Simulation summary

According to GGA-PBE, MnFeNi2 (space group C2/m) (remark: not the ground state) has a calculated band gap E$_{g}$ of 0.00 eV.
At the GGA-PBE level, V6AlSb (space group P-6m2) (at 7.5 GPa) shows a calculated band gap E$_{g}$ of 0.00 eV.
According to GW (G₀W₀@PBE), tetragonal TiSi$_{2}$C$_{3}$ (space group #119) ((001) in-plane biaxial strain of -1%) has a calculated band gap E$_{g}$ of 1.33 eV.
At the LAK level, trigonal CoPtCu (space group #156) ((0001) in-plane biaxial strain of +1.6%, no out-of-plane cell relaxation) shows a calculated band gap E$_{g}$ of 0.00 eV.
At the GGA-PBEsol level, BaPt5 (space group P6/mmm) (+1.5% biaxial strain in the (0001) plane) shows a calculated band gap E$_{g}$ of 0.00 eV.
According to GGA-PBE, rhombohedral BaTiO3 (space group R3m) (at 5 GPa) has a calculated band gap E$_{g}$ of 2.29 eV. As measured, BaTiO3 (tetragonal, P4mm) at ambient pressure has a band gap of 3.3 eV.
According to HSE06@PBE, Ga2InAlP4 (space group P3m1) (P3m1 order with 40% unlike pairs) has a calculated band gap E$_{g}$ of 1.71 eV.
At the HSE06@PBE level, cubic Ba$_{2}$YNbO$_{6}$ (space group #225) shows a calculated band gap E$_{g}$ of 4.76 eV. Measurements on it find a band gap of 3.8 eV (powder, diffuse reflectance).
At the GGA-PBE level, tetragonal MnFeAs (space group #129) ((001) in-plane biaxial strain of +1%) shows a calculated band gap E$_{g}$ of 0.00 eV.
At the HSE06@PBE level, spinel Hf$_{3}$N$_{4}$ shows a calculated band gap E$_{g}$ of 2.02 eV. In experiments on Hf3N4 (I-43d), the band gap is 1.8 eV (at an unstated temperature, by x-ray absorption and emission).
According to SCAN, orthorhombic Hf$_{2}$MoN$_{3}$ (space group #71) (12 GPa) has a calculated band gap E$_{g}$ of 0.00 eV.
According to optB88-vdW, monoclinic BiSbSeTe$_{2}$ (space group #8) ((001) in-plane biaxial strain of +2%) has a calculated band gap E$_{g}$ of 0.26 eV.
At the r2SCAN meta-GGA level, IrPtSi2 (space group Pmm2) shows a calculated band gap E$_{g}$ of 0.00 eV.
According to GGA-PBEsol, YNbO4 (space group Cmmm) (on the lattice of BiNbO4) has a calculated band gap E$_{g}$ of 2.13 eV. Experimentally, unstrained YNbO4 (monoclinic fergusonite, C2/c) has a band gap of 4.55 eV (powder, UV-vis diffuse reflectance).
According to revPBE, orthorhombic WMoO$_{6}$ (space group #38) ((001) in-plane biaxial strain of -1%) has a calculated band gap E$_{g}$ of 1.54 eV.
According to PBE+D3(BJ), rhombohedral Hf$_{3}$Te$_{4}$ (space group #166) ((0001) in-plane biaxial strain of +1.5%, no out-of-plane cell relaxation) has a calculated band gap E$_{g}$ of 0.00 eV.
At the GGA-PBE level, In5GaAs6 (space group Pm) (+1.5% biaxial strain in the (010) plane) shows a calculated band gap E$_{g}$ of 0.00 eV.
According to GGA-PBEsol, monoclinic SnCO$_{4}$ (space group #9) has a calculated band gap E$_{g}$ of 2.24 eV.
According to HSE03, Al2B3N3P2 (space group Cm) (at 15 GPa) has a calculated band gap E$_{g}$ of 1.16 eV.
According to GW (G₀W₀@PBE), CdI2-type SiS$_{2}$ (space group #164) has a calculated band gap E$_{g}$ of 2.33 eV.
At the HSE06@PBE level, trigonal MoSeS (space group #164) shows a calculated band gap E$_{g}$ of 1.16 eV. Experiment gives MoSeS (P3m1) an optical gap of 1.78 eV (film, 1 layer, 0 K, photoluminescence of the neutral exciton).
At the r2SCAN meta-GGA level, tetragonal Pb$_{2}$TiTaO$_{6}$ (space group #87) (same cell size and shape as Ca$_{2}$TiTaO$_{6}$) shows a calculated band gap E$_{g}$ of 0.00 eV.
According to HSE06@PBE, BaSrHf2O6 (space group P4/mmm) (+2% uniaxial strain along [001]) has a calculated band gap E$_{g}$ of 5.36 eV.
At the PBE0@PBE level, rhombohedral Ba$_{2}$LaSbO$_{6}$ (space group #148) ((0001) in-plane biaxial strain of -1%) shows a calculated band gap E$_{g}$ of 6.43 eV.
According to revTPSS, Si4Ge3C (space group P-43m) has a calculated band gap E$_{g}$ of 0.00 eV.
At the optB88-vdW level, TiMo2PtS8 (space group P3m1) (+2% biaxial strain in the (0001) plane, other dimensions held) shows a calculated band gap E$_{g}$ of 0.00 eV.
At the PBE+D3(BJ) level, monoclinic NbPtS$_{4}$ (space group #10) (2 GPa) shows a calculated band gap E$_{g}$ of 0.00 eV.
At the DFT-LDA level, hexagonal In$_{2}$GaAlO$_{6}$ (space group #187) (under uniaxial strain of +1.6% in the [0001] direction) shows a calculated band gap E$_{g}$ of 1.45 eV.
At the HSE06 hybrid DFT level, La2CdS4 (space group Fd-3m) (on the lattice of Lu2CdS4) shows a calculated band gap E$_{g}$ of 1.83 eV. Experimentally, unstrained La2CdS4 (Th3P4 type, I-43d) has an optical gap of 2.6 eV (approximate, optical absorption).
According to MS2, ScInAlN3 (space group P3m1) has a calculated band gap E$_{g}$ of 2.05 eV.
According to GGA-PBE, hexagonal MgCu$_{2}$HfO$_{4}$ (space group #187) (same cell size and shape as MgCu$_{2}$TiO$_{4}$) has a calculated band gap E$_{g}$ of 0.00 eV.
At the r2SCAN meta-GGA level, tetragonal SrSnO$_{3}$ (space group #140) shows a calculated band gap E$_{g}$ of 2.51 eV. When SrSnO3 (Pnma) is measured, the band gap is 4.1 eV.